As measured, NbSi2 (P6222) has a superconducting temperature of 0.13 K. At the isotropic Eliashberg theory in r2SCAN level, C40 niobium disilicide [P6_222, no. 180] shows a Tc (isotropic Migdal–Eliashberg) of 0.2 K.

At the PBEsol, with independent particles level, L21 Ni2TaAl (gap: HSE06, wavelength: 365, period: 100, width: 30, height: 150) shows a n (film, λ = 365 nm) of 3.95 and an imaginary refractive index k of the film at 365 nm of 2.94.

At the DFT (r2SCAN) level, the (10-12) surface plane of hexagonal tungsten disilicide shows a surface energy per unit area of 2.0 J/m^2.

According to DD-RSH-CAM with spin-orbit coupling, YTa7O19 [P-6c2] has a theoretical Eg of 5.7 eV.

At the DFT (r2SCAN) level, monoclinic molybdenum(III) oxide [C2/m, no. 12] shows a bulk modulus of 203 GPa.

At the a fit to the RPA's screening (on r2SCAN's bands) level, monoclinic Lu2O2(O2) [C2/m, no. 12] shows an inverse screening length μ of 1.51 Å⁻¹.

According to strained cells' levels (r2SCAN, without spin-orbit coupling), monoclinic lead(II) arsenate [C2/c, no. 15] has a deformation potential constant E1 for electrons of 1.6 eV.

According to DFT (r2SCAN), cubic Ba2SrUO6 [Fm-3m, no. 225] has a volume of 18 Å3/atom.